Ba1 Fe1 O3 (Pm-3m) ([001]–[110] shear strain: +2.25%) was studied in WC, where its total magnetic moment per atom equals 0.70 μ_B/atom. In the lab, unstrained Ba1 Fe1 O3 (cubic perovskite, Pm-3m) shows a saturation moment per atom of 0.7 μB (powder, in a saturating field, magnetisation).
Mo1 O6 Sr2 Ti1 (I4/m) (+2% equibiaxial strain in (110), other strain components zero) was studied in DFT-PBEsol, where its electronic DOS in a window of about ±0.2 eV centered on the Fermi energy equals 0.338 states/eV per atom, its maximum spin magnetic moment on a single atom equals 0.000 Bohr magnetons, its strain energy E_s equals 13.36 meV per atom and its average in-plane stress (tensile positive) equals 8.342 GPa.
Within DFT-PBEsol, Ga1 S6 Ti2 Tl1 (Pmm2) is found to have a mean atomic volume of 22.7 A^3/atom.
O2 Sn1 (Cc) was studied in DFT-PBE, where its mean atomic volume equals 23.0 A^3/atom. Experiment gives O2 Sn1 (P42/mnm) a volume of 11.92 Å³/atom (diffraction).
Within r2SCAN+rVV10, Co3 Ga3 Mn1 Pb1 (R3) (remark: doubtful) is found to have an electronic DOS in a window of about ±0.2 eV centered on the Fermi energy of 0.385 states/eV per atom and a spin polarization near the Fermi level of -48.60 %.
TiHfS4 (P-3m1) was studied in DFT-PBE (remark: doubtful: it includes the strain energy of another functional's geometry), where its ΔE_f equals -1.48 eV per atom.
CaCl2-type CaBr2 (Pnnm) was studied in DFT (LDA), where its electron band mass equals 0.72 m₀.
In5 N6 Y1 (P-3m1) was studied in PBE0@PBE, where its theoretical bandgap energy equals 1.86 eV.
In2SeS (Pnma) was studied in r2SCAN+D3(BJ), where its electron band mass equals 0.15 m₀.
AlIn2GaAs4 (P-42m) (-0.8% uniaxial strain along [001]) was studied in DFT-PBEsol, where its lowest zone-center optical phonon frequency (negative if imaginary) equals 49.25 1/cm.
Within PET-OMat-S (machine-learned potential), Ca2LaFeO6 (R-3) (-2.4% biaxial strain in the (0001) plane) is found to have a mean atomic volume of 13.2 A^3/atom.
CsBa2PI2 (P-6m2) (+2.25% shear strain between [0001] and [11-20]) was studied in PBE+D3 (remark: without LO-TO splitting), where its highest-frequency Γ mode without LO–TO splitting equals 217 1/cm.
Within PET-OMAD-S (machine-learned potential), C3 Hf1 Nb4 (P6_3/mmc) (biaxial ε_∥ = +1.5%, (0001) plane) is found to have a strain energy E_s of 6.433 meV per atom and an average in-plane stress (tensile positive) of 5.063 GPa.
Within DFT-PBE, Li1 N1 O3 (R-3c) (remark: doubtful) is found to have an electron band mass of 5.09 m₀.
B1 N1 (P6_3/mmc) was studied in HSEsol, where its theoretical bandgap energy equals 4.82 eV. Experiment gives it a band gap of 6.4 eV (hexagonal, approximate).
O13 V6 (C2/m) (-1.5% equibiaxial strain in (001), other strain components zero) was studied in CHGNet 0.3.0 (machine-learned potential), where its strain energy E_s equals 5.470 meV per atom and its average in-plane stress (tensile positive) equals -4.917 GPa.
C1 Ge2 Si1 (P3m1) was studied in DFT (LDA), where its mean atomic volume equals 15.6 A^3/atom.
Ba1 O6 Pb1 Ti2 (Amm2) was studied in PBEsol+U (remark: doubtful), where its harmonic mean of the directional hole effective masses equals 1.315 m₀.
Al1 C3 Hf5 Si1 (R3m) (biaxial ε_∥ = -1%, (0001) plane) was studied in DFT-PBEsol, where its lattice parameter a equals 3.225 Å, its unit-cell parameter c equals 49.51 Å, its ρ_calc equals 10.99 g/cm^3, its mean nearest-neighbor separation equals 2.367 Å, its d_min(Al–first shell) equals 2.981 Å and its largest Al–ligand distance in the first coordination shell equals 3.225 Å.
Within DFT-PBE, Cr2 O6 Rb1 Y1 (P4/mmm) (magnetic moments reversed on every other (100) plane) is found to have a lattice parameter a of 3.898 Å, a unit-cell parameter c of 7.396 Å, a ρ_calc of 5.531 g/cm^3 and a mean nearest-neighbor separation of 2.049 Å.
Within SevenNet-0 (machine-learned potential), Ca1 F2 O2 Zr1 (R3m) is found to have a ΔE_f of -3.49 eV per atom.
Within MACE-MPA-0 (machine-learned potential), Ag3 Ni3 Sn2 (Pmm2) is found to have a mean atomic volume of 16.1 A^3/atom.
Ca2 Hf1 O6 Ru1 (P4/mmm) was studied in DFT-PBE, where its ΔE_f equals -2.47 eV per atom.
Cl1 F1 K2 O4 S2 (Pm) was studied in DFT-PBEsol (remark: doubtful), where its electron band mass equals 0.48 m₀.